| formula | symmetry | case | measured | theory | remark | result |
|---|---|---|---|---|---|---|
| Cd3BeS4 | Pmn21 | - | - | r2SCAN+rVV10 | - | area-weighted mean surface energy from the Wulff construction 0.656 J/m²; percentage of total facet area from the dominant form in the equilibrium morphology 24 %; ECS flatness 1.01; ΔEf (5 nm particle) -0.768 eV atom⁻¹ |
| Zn2Ga(BC4N4)3(CN)4 | P3m1 | - | - | r2SCAN+rVV10 | - | formation energy from the elements 0.2 eV atom⁻¹ |
| Bi2P4O13 | C2/c | - | volume = 13.81 Å³/atom (diffraction) | r2SCAN+rVV10 | - | volume per atom 14 Å^3/atom |
| NiRh3 | I4/mmm | - | - | DFT-PBEsol | - | volume per atom 13 Å^3/atom |
| ScInTe3 (010) surface | Cmc2_1 | - | - | HSE06, as a correction to r2SCAN+rVV10 | - | ionisation energy (IE) of the most stable crystal face calculated with HSE06 5.32 eV; electron affinity χ calculated with HSE06 4.31 eV |
| Sc2TiN3 (001) surface | I4/mmm | - | - | r2SCAN+rVV10 | - | E_vac − EF 2.1 eV |
| Zn2NBr | Pnma | - | - | r2SCAN+rVV10 | - | volume per atom 18 Å^3/atom |
| orthorhombic germanium telluride | - | - | - | DFT-HSE06 | - | computed minimum direct energy gap 0.60 eV |
| B2 ruthenium aluminide (110) surface | - | - | - | DFT-r2SCAN | - | E_vac − EF 4.8 eV |
| Ta5Si3F | P6_3/mcm | - | - | DFT-r2SCAN | - | net spin moment 0.0 μB per atom |
| Sc3Ti4N8 | C2/m | - | - | DFT-r2SCAN | - | net spin moment 0.0 μB per atom |
| CaPd2P2 (112) surface | I4/mmm | - | - | r2SCAN+rVV10 | - | E_vac − EF 4.1 eV |
| HfZrN | Pmn21 | (130) surface | - | DFT-r2SCAN | - | E_vac − EF 3.2 eV |
| TlPb2Se3 | Immm | (001) surface | - | r2SCAN+rVV10 | - | E_vac − EF 5.1 eV |
| MgNiIn | Fddd | (012) surface, no spin | - | DFT-r2SCAN | - | surface energy γ 1.1 J/m² |
| cubic antiperovskite Ca3SnO | - | - | volume = 22.59 Å³/atom (diffraction) | r2SCAN+rVV10 | - | volume per atom 22 Å^3/atom |
| Sc4Bi3Te | Cmmm | point defect N(i) | - | r2SCAN+rVV10 | - | effective volume of one added nitrogen atom 13.0 Å3; M_tot(host cell + one N atom) − M_tot(host cell) 0.00 Bohr magnetons |
| MnHf7Zr8O32 | Fmm2 | - | - | DFT-r2SCAN | - | calculated density 7.84 g/cc; ΔE vs. competing phases 55 meV/atom; cohesive energy 7.44 eV atom⁻¹ |
| Sc8Ni2Ru | C2/m | - | - | DFT-r2SCAN | - | bulk modulus B0 83 GPa |
| HfTaC2 | R-3m | dilute Ca dopant | - | DFT-r2SCAN | - | Ca solution enthalpy 0.46 eV; enthalpy of solution of Ca at saturation 0.94 eV; Ca solute misfit volume ΔV 3.9 Å3 |
| HfTi2N2 (103) surface | Immm | - | - | DFT-r2SCAN | on (103), with the saddle 0.43 eV below the gas | energy barrier for dissociating gaseous H2O on the surface (r²SCAN) 0.00 eV |
| Na3Ge3Mo2O12 | Ia-3d | - | - | DFT-r2SCAN | - | deintercalation potential of the least strongly bound Na atom 2.76 V; effective volume of the most weakly bound Na atom 2.9 Å3; sodium binding energy (weakest-bound atom) 2.76 eV; change in total magnetic moment of the cell on removing one Na atom -1 Bohr magnetons |
| NiAuIn4 | P4/mmm | - | - | DFT-r2SCAN | - | net spin moment 0.0 μB per atom |
| argyrodite Ag7PS6 | - | - | - | HISS | - | computed bandgap energy Eg from HISS 2.48 eV; computed excess of the smallest direct bandgap over the fundamental bandgap at the HISS level 0.00 eV |